DFT results

## Zn2GaMg (Pmma)
MS-PBEl results
calculated bandgap: 0.00 eV

## Fe5Co3Ni6 (Cm)
PET-OMat-S (machine-learned potential) results
remark: without LO-TO splitting
highest phonon wavenumber at q = 0 (without LO–TO splitting): 289 cm⁻¹

## Al3As2Sb (Immm)
PBEsol+D3 results
remark: doubtful: it includes the strain energy of another functional's geometry
formation energy: -0.15 eV per atom

## epsilon-manganese metal, 10 GPa, hcp starting geometry
DFT (PBEsol) results
atomic volume: 10.0 Å³/atom
measured: Mn (I-43m) at ambient pressure: volume = 12.21 Å³/atom (298 K, diffraction)

## In2Ge (Fm-3m)
DFT-LDA results
remark: doubtful
density of states within about 0.2 eV of the Fermi energy: 0.242 states/eV per atom

## O2ClF (Cc)
HSE06+D3 results
mass density: 2.134 g cm⁻³
average nearest-neighbor distance: 1.480 Å
angle between the a and c axes of the conventional cell: 116.8 degrees

## VPt5Ag2 (I4/mmm)
PET-OMat-S (machine-learned potential) results
formation energy: -0.25 eV per atom

## tetragonal lanthanum orthovanadate, +2.25% equibiaxial strain in (001), other strain components zero
HSE06 hybrid DFT results
average nearest-neighbor distance: 1.848 Å
min. La–1NN distance: 2.540 Å
first-shell La bond distance (max.): 2.553 Å

## Cd7BeS6Se2 (P3m1), biaxial ε_∥ = -1%, (11-20) plane
HSE06 hybrid DFT results
out-of-plane strain normal to (11-20): 1.168 %

## hexagonal dipalladium silicide
SevenNet-0 (machine-learned potential) results
atomic volume: 14.6 Å³/atom
measured: volume = 13.94 Å³/atom (diffraction)

## α-SrSiO3 (C2/c), -1% biaxial strain in the (010) plane
MACE-MPA-0 (machine-learned potential) results
atomic volume: 15.3 Å³/atom
measured: unstrained SrSiO3 (C2/c): volume = 14.92 Å³/atom (293 K, diffraction)

## KTi2PbO6 (C2/c)
r2SCAN meta-GGA results
average distance from the K site to its 4 nearest neighbors: 2.800 Å

## Ca2ZnCuO4 (Cmmm)
TPSS results
density of states within about 0.2 eV of the Fermi energy: 0.081 states/eV per atom

## CaCdAs (C2/m)
HSE06 hybrid DFT results
average distance from the Cd site to its 4 nearest neighbors: 2.801 Å

## AgScSe2 (Ama2)
r2SCAN meta-GGA results
mass density: 4.661 g cm⁻³
average nearest-neighbor distance: 2.549 Å
lattice parameter a: 8.685 Å
unit-cell parameter b: 8.353 Å
unit cell dimension c: 12.21 Å
average distance from the Sc site to its 4 nearest neighbors: 2.590 Å
measured: AgScSe2 (orthorhombic, AgErSe2 type, P212121): density = 5.33 g/cm³ (X-ray density)

## RuCo6Ni (P4/mmm)
SevenNet-0 (machine-learned potential) results
wavenumber of the lowest-lying optical phonon at the Brillouin zone centre (negative if imaginary): 99.41 cm⁻¹